Computed values

Li₈RhO₆ (R3̄, no. 148) by r2SCAN meta-GGA -> highest magnetic moment on any atom 0.55 μB, magnetic polarization J 0.00 T
Ca₃Zn (Cmcm, no. 63) by r2SCAN meta-GGA (remark: the magnetic order is undecided) -> highest magnetic moment on any atom 0.10 μB, magnetic polarization J 0.02 T, magnitude of the spin polarisation of the Fermi-level density of states 2 %
MnSbO₄ (P2₁/c, no. 14) by r2SCAN meta-GGA (remark: the magnetic order is undecided) -> highest magnetic moment on any atom 3.32 μB, magnetic polarization J 0.71 T, ferromagnetic stabilization energy relative to the lowest competing magnetic order 0.0 meV per magnetic atom
Sc3MgIn4 (I4/mmm) by r2SCAN+rVV10 (remark: the magnetic order is undecided) -> highest magnetic moment on any atom 0.37 μB, magnetic polarization J 0.06 T, magnitude of the spin polarisation of the Fermi-level density of states 10 %, ferromagnetic stabilization energy relative to the lowest competing magnetic order 1 meV per magnetic atom
KBaGa (P3̄m1, no. 164) by r2SCAN meta-GGA (remark: the magnetic order is undecided) -> highest magnetic moment on any atom 0.02 μB, magnetic polarization J 0.02 T, magnitude of the spin polarisation of the Fermi-level density of states 22 %
franklinite (zinc ferrite) by HSEsol -> highest magnetic moment on any atom 4.04 μB, magnetic polarization J 1.59 T [measured: ordered moment 4 μB (spinel, for Fe, extrapolated to 0 K); ZnFe2O4 (spinel, Fd-3m): saturation magnetisation 0.276 T (film, nanostructure, sputtered, annealed 300 C in air, nanocrystalline, cation-disordered, field in plane)]
Ag2RuF6 (C2/m) by r2SCAN meta-GGA (remark: the magnetic order is undecided) -> highest magnetic moment on any atom 1.16 μB, magnetic polarization J 0.00 T, ferromagnetic stabilization energy relative to the lowest competing magnetic order -1 meV per magnetic atom
Cr2VTe4 (C2/m) by r2SCAN+rVV10 -> highest magnetic moment on any atom 3.31 μB, magnetic polarization J 0.61 T, magnitude of the spin polarisation of the Fermi-level density of states 98 %, ferromagnetic stabilization energy relative to the lowest competing magnetic order 12 meV per magnetic atom
Co₂Ir (Cmcm, no. 63) by r2SCAN meta-GGA -> highest magnetic moment on any atom 2.10 μB, magnetic polarization J 1.50 T, magnitude of the spin polarisation of the Fermi-level density of states 50 %, ferromagnetic stabilization energy relative to the lowest competing magnetic order 38 meV per magnetic atom
MoAl3 (Immm) by r2SCAN meta-GGA -> highest magnetic moment on any atom 0.52 μB, magnetic polarization J 0.00 T, magnitude of the spin polarisation of the Fermi-level density of states 0.00 %, ferromagnetic stabilization energy relative to the lowest competing magnetic order -13 meV per magnetic atom
2H-cuprous chromite by r2SCAN+U -> highest magnetic moment on any atom 2.44 μB, magnetic polarization J 0.00 T, ferromagnetic stabilization energy relative to the lowest competing magnetic order -7 meV per magnetic atom [measured: CuCrO2 (R-3m): ordered moment 2.8 μB (single crystal, for Cr, 5 K, neutron diffraction)]
Ca₂NiWO₆ (Fm3̄m, no. 225) by r2SCAN+U -> highest magnetic moment on any atom 1.70 μB, magnetic polarization J 0.00 T, ferromagnetic stabilization energy relative to the lowest competing magnetic order -18 meV per magnetic atom [measured: Ca2NiWO6 (P21/c): ordered moment 1.94 μB (for Ni, 10 K, neutron powder diffraction)]
Gd3CuO6 (Amm2) by r2SCAN+U (remark: the magnetic order is undecided) -> highest magnetic moment on any atom 6.86 μB, magnetic polarization J 0.57 T, ferromagnetic stabilization energy relative to the lowest competing magnetic order -3 meV per magnetic atom
CsCl-type ThBi by r2SCAN meta-GGA -> highest magnetic moment on any atom 0.41 μB, magnetic polarization J 0.15 T, magnitude of the spin polarisation of the Fermi-level density of states 3 %, ferromagnetic stabilization energy relative to the lowest competing magnetic order 34 meV per magnetic atom
FeAl₆Ge₂ (P6̄2m, no. 189) by r2SCAN meta-GGA (remark: the magnetic order is undecided) -> highest magnetic moment on any atom 1.01 μB, magnetic polarization J 0.00 T, magnitude of the spin polarisation of the Fermi-level density of states 0.00 %, ferromagnetic stabilization energy relative to the lowest competing magnetic order -3 meV per magnetic atom
Co8Ge (I4/mmm) by GGA-PBEsol -> highest magnetic moment on any atom 1.46 μB, magnetic polarization J 1.36 T, magnitude of the spin polarisation of the Fermi-level density of states 57 %, ferromagnetic stabilization energy relative to the lowest competing magnetic order 87 meV per magnetic atom
MnOs (Pm3̄m, no. 221) by r2SCAN meta-GGA -> highest magnetic moment on any atom 3.26 μB, magnetic polarization J 1.31 T, magnitude of the spin polarisation of the Fermi-level density of states 81 %, ferromagnetic stabilization energy relative to the lowest competing magnetic order 72 meV per magnetic atom
Ca3MnN3 (Cmcm) by r2SCAN meta-GGA -> highest magnetic moment on any atom 1.56 μB, magnetic polarization J 0.00 T, ferromagnetic stabilization energy relative to the lowest competing magnetic order -33 meV per magnetic atom
Cu6CoO8Cl (Fm-3m) by r2SCAN+U -> highest magnetic moment on any atom 2.60 μB, magnetic polarization J 0.00 T, magnitude of the spin polarisation of the Fermi-level density of states 100 %, ferromagnetic stabilization energy relative to the lowest competing magnetic order -21 meV per magnetic atom
ZrHg (P4/mmm, no. 123) by r2SCAN meta-GGA (remark: the magnetic order is undecided) -> highest magnetic moment on any atom 0.50 μB, magnetic polarization J 0.00 T, magnitude of the spin polarisation of the Fermi-level density of states 0.00 %, ferromagnetic stabilization energy relative to the lowest competing magnetic order -2 meV per magnetic atom
Ho₆Mn₂₃ (Fm3̄m, no. 225) by r2SCAN meta-GGA (remark: 4f moments left out) -> highest magnetic moment on any atom 3.81 μB, magnetic polarization J 0.80 T, magnitude of the spin polarisation of the Fermi-level density of states 80 % [measured: saturation moment per atom 1.91 μB]
Ca₈N₅ (C2/m, no. 12) by r2SCAN meta-GGA (remark: the magnetic order is undecided) -> highest magnetic moment on any atom 0.03 μB, magnetic polarization J 0.03 T, magnitude of the spin polarisation of the Fermi-level density of states 65 %
YMo2Fe5Co5 (P-1) by r2SCAN meta-GGA -> highest magnetic moment on any atom 2.95 μB, magnetic polarization J 1.35 T, magnitude of the spin polarisation of the Fermi-level density of states 22 %, ferromagnetic stabilization energy relative to the lowest competing magnetic order 47 meV per magnetic atom
Ti₈O₁₃ (P1̄, no. 2) by r2SCAN+U+rVV10 -> highest magnetic moment on any atom 0.68 μB, magnetic polarization J 0.31 T, ferromagnetic stabilization energy relative to the lowest competing magnetic order 2 meV per magnetic atom